Simulation summary

| Compound | Symmetry | Method | Volume per atom [Å^3/atom] | expt. |
|---|---|---|---|---|
| thallium bismuth oxide TlBiO2 | R-3m | r2SCAN+rVV10 | 17.9 | - |
| intermetallic LiNi2Al | I4/mmm | r2SCAN | 11.1 | - |
| intermetallic Ba2LaAl3 | P6_3/mmc | PBE | 31.2 | - |
| Tl2Cd3PoTe3 | P21/m | r2SCAN+rVV10 | 34.3 | - |
| Sr3Sc3B5O15 | R3 | r2SCAN | 11.5 | - |
| samarium sulfide SmS2 | P2_1/c | r2SCAN+rVV10 | 21.0 | - |
| intermetallic Y2FeGa6 | Fm-3m | PBE | 18.3 | - |
| FeSi2O6H | P-1 | r2SCAN+U | 11.5 | - |
| intermetallic LaRh2Zn | Cmcm | r2SCAN | 18.4 | - |
| LaOsP | P213 | PBE | 21.1 | - |
| calcium nickel germanide Ca4Ni3Ge12 | P4mm | r2SCAN | 18.8 | - |
| thallium copper palladium chloride Tl2CuPdCl6 | P2_1/m | r2SCAN+rVV10 | 31.9 | - |
| As2P2Te | P21 | r2SCAN | 27.9 | - |
| MgBF4Br | C2/c | r2SCAN | 15.3 | - |
| Bi2Cs3Br9 perovskite | - | r2SCAN+rVV10 | 37.8 | volume 38.79 Å³/atom (diffraction) |
| Li3Sr4H12 | I4/mmm | r2SCAN | 11.1 | - |
| lithium iron scandium sulfide LiFeScS3 | C2/m | r2SCAN+rVV10 | 16.7 | - |
| fct PtCo | - | PBE | 13.5 | volume 13.34 Å³/atom (diffraction) |
| magnesium nickel silicide Mg4Ni5Si3 | Amm2 | r2SCAN | 13.1 | - |
| alpha-AlCaF5 | C2/c | r2SCAN | 13.1 | volume 13.09 Å³/atom (diffraction) |
| BHS | I-4 | r2SCAN | 11.1 | - |
| intermetallic Li12Ca4La | P-6m2 | r2SCAN | 27.7 | - |
| rubidium nickel sulfide Rb2NiS2 | Immm | r2SCAN | 24.9 | - |
| lithium vanadium molybdenum oxide LiVMoO6 | Cm | r2SCAN | 11.6 | - |